{"formula": "FeAl2O4 spinel", "measured": "shear modulus 84 GPa (hercynite spinel), Poisson's ratio 0.324 (spinel, 298 K, Hill average from single-crystal constants, ultrasonic pulse), C11 266 GPa (single crystal, MHz ultrasonics), C12 182.5 GPa (single crystal, MHz ultrasonics)", "xc": "DFT-LDA", "isotropic shear modulus [GPa]": 84.3, "E_iso [GPa]": 223, "isotropic Poisson's ratio": 0.325, "single-crystal elastic constant C11 [GPa]": 296, "single-crystal elastic constant C12 [GPa]": 172, "single-crystal elastic constant C13 [GPa]": 172}
{"formula": "Nb5Si3", "sg": "I4/mcm, tetragonal", "measured": "volume 16.03 Å³/atom (diffraction)", "xc": "MS2", "V/N [A^3/atom]": 16.0}
{"formula": "kamiokite (Fe2Mo3O8)", "xc": "RPBE", "remark": "in its own antiferromagnetic order", "net magnetization [μB per atom]": 0.00}
{"formula": "Pb4(BO3)2(SO4)", "sg": "P21/c, monoclinic", "xc": "B3LYP", "cell length a [Å]": 7.093, "cell length b [Å]": 16.354, "lattice parameter c [Å]": 9.807, "angle β between lattice vectors a and c [degrees]": 109.39}